formula, space group, system, theory, remark, result, experimental value
ScAgCuIn, F-43m, -, PET-MAD-S 1.6 (machine-learned potential), -, G_Hill 32.40 GPa; E_VRH 86.09 GPa; elastic stiffness c11 101.3 GPa; elastic stiffness c12 74.85 GPa; elastic stiffness c44 58.09 GPa; ν_H 0.329, -
CuAu-ordered CuInS2, P-4m2, -, BEEF-vdW, -, mean atomic volume 22.3 A^3/atom, CuInS2 (I-42d): volume 21.22 Å³/atom (diffraction)
La4Pd4CuAg, Pmma, 2 + 2 superlattice, r2SCAN, -, electronic DOS in a window of about ±0.4 eV centered on the Fermi energy 0.690 states/eV per atom, -
Y2H2ClI3, P3m1, -, r²SCAN+D3(BJ), -, harmonic mean of the directional hole effective masses 1.187 mₑ, -
CaRu2SiGe, I4mm, -, SevenNet-l3i5 (machine-learned potential), -, G_Hill 45.06 GPa; E_VRH 119.8 GPa; elastic stiffness c11 196.2 GPa; elastic stiffness c12 84.32 GPa; elastic stiffness c13 82.61 GPa; elastic stiffness c33 161.6 GPa, -
Mg2ZnAl2, P2/m, -, HSE06, doubtful, calculated E_gap 0.00 eV, -
Ge4SPoTe2, Fmm2, -, r2SCAN, -, lattice parameter a 8.177 angstrom; unit cell dimension b 11.86 angstrom; c-axis lattice parameter 8.979 angstrom; crystallographic density D_x 6.000 g/cc; mean NN distance 2.653 angstrom; average nearest-neighbor distance for germanium atoms 2.582 angstrom, -
YCu3As2, P-3m1, -, r2SCAN, -, formation energy -0.57 eV/atom, -
delafossite AgAlO2, R-3m, -, r2SCAN, -, mean atomic volume 11.0 A^3/atom, AgAlO2 (P63/mmc): volume 11.09 Å³/atom (diffraction)
PdAg4, Immm, -, PBEsol, -, mean atomic volume 16.2 A^3/atom, -
CsRbMgCdSb2, Pmm2, "(1,1) superlattice", HSEsol, -, calculated E_gap 0.75 eV, -
Sr4CdInSi2, Pmm2, "(2,2) superlattice", PBEsol, -, electronic DOS in a window of about ±0.4 eV centered on the Fermi energy 0.608 states/eV per atom, -
TiRhCu, Cmcm, -, r2SCAN, -, mean atomic volume 13.7 A^3/atom, -
wurtzite GaP, -, -, r2SCAN, -, mean atomic volume 20.2 A^3/atom, GaP (F-43m): volume 20.24 Å³/atom (diffraction)
Rh3Sn, Pm-3m, -, r2SCAN, -, mean atomic volume 15.2 A^3/atom, -
GdLuO3, P3m1, "(1,1) superlattice", MACE-MPA-0 (machine-learned potential), -, B_0 152 GPa, -
TiMoS2Te2, P3m1, -, mBEEF, -, electronic DOS in a window of about ±0.4 eV centered on the Fermi energy 0.335 states/eV per atom, -
Ca6Mg2CN, P4/mmm, 2 + 2 superlattice, r2SCAN, -, formation energy -0.19 eV/atom, -
HfTiCSi, Pm, -, r2SCAN, -, mean nearest-neighbour (NN) distance of titanium for a coordination number of 2 2.152 angstrom, -
Co2Zn2SnGe, Amm2, 1 + 1 superlattice, r2SCAN, -, crystallographic density D_x 7.815 g/cc; mean NN distance 2.434 angstrom; lattice parameter a 4.293 angstrom; unit cell dimension b 5.379 angstrom; c-axis lattice parameter 8.095 angstrom; mean nearest-neighbour (NN) distance of tin for a coordination number of 6 2.594 angstrom, -
VAg2, C2/m, -, MS-B86bl, -, electronic DOS in a window of about ±0.4 eV centered on the Fermi energy 0.632 states/eV per atom, -
LaPrS2Cl2, P4mm, "(1,1) superlattice", WC, -, electronic DOS in a window of about ±0.4 eV centered on the Fermi energy 1.568 states/eV per atom; near-E_F spin polarization 99.62 %; maximum local spin moment 2.030 Bohr magnetons, -
CaMgSn2O6, C2/m, "(2,2) superlattice", SevenNet-0+D3(BJ) (machine-learned potential), -, formation energy -2.25 eV/atom, -
BaSrSn2N4, I-4, "(1,1) superlattice", HSE06, -, harmonic mean of the directional hole effective masses 1.131 mₑ, -
Ca4AgAuN2, C2/m, "(2,2) superlattice", r2SCAN, -, crystallographic density D_x 5.115 g/cc; mean NN distance 2.509 angstrom; lattice parameter a 18.27 angstrom; unit cell dimension b 3.566 angstrom; c-axis lattice parameter 9.834 angstrom; lattice angle β of the conventional cell 90.03 degrees, -
OsRuN4, P2/m, "(1,1) superlattice", r2SCAN, -, crystallographic density D_x 10.67 g/cc; mean NN distance 1.599 angstrom; lattice parameter a 4.090 angstrom; unit cell dimension b 2.694 angstrom; c-axis lattice parameter 4.905 angstrom; lattice angle β of the conventional cell 90.02 degrees, -
ordered Mo0.5W0.5Fe3, Amm2, "(1,1) superlattice", PBEsol+DMFT, -, calculated E_gap 0.00 eV, -
ScNi4Au, F-43m, -, mBEEF, doubtful: it includes the strain energy of another functional's geometry, formation energy -0.42 eV/atom, -
Au4In4SnBi, P3m1, "(2,2) superlattice", PBEsol, "doubtful: differences from other cells or methods may come from unequal k-meshes, smearings or other settings", electronic DOS in a window of about ±0.4 eV centered on the Fermi energy 0.430 states/eV per atom, -
Ta3W3Au2, R32, "(1,1) superlattice", MS1, doubtful: it includes the strain energy of another functional's geometry, formation energy 0.07 eV/atom, -
Zn2C3, C2/m, -, PET-OMat-S (machine-learned potential), doubtful, B_0 125 GPa, -
ZrNbC, P-3m1, "(2,2) superlattice", PBEsol, -, formation energy -0.58 eV/atom, -